Computed values

| compound | symmetry | method | result | measured |
|---|---|---|---|---|
| barium aluminate (BaAl2O4) | No. 182 | HSE06 | volume 14.9 Å³/atom | volume = 14.82 Å³/atom (diffraction) |
| Nb2Co2SiGe | P-4m2 | MACE-MPA-0 (machine-learned potential) | elastic constant C44 85.24 GPa; Poisson's ratio (Hill average) 0.318; longitudinal speed of sound in a polycrystal 6.507 km/s; transverse speed of sound in a polycrystal 3.362 km/s; elastic Debye temperature 449.4 K | - |
| VCo | P4/nmm | r2SCAN-L | energy of formation -0.12 eV/atom | - |
| CdSnTe4Zn2 | No. 5 | PBEsol | lattice constant a 9.200 Å; lattice constant b 12.51 Å; lattice constant c 6.513 Å; density 5.458 g/cm³; mean distance to the nearest neighbour 2.713 Å | - |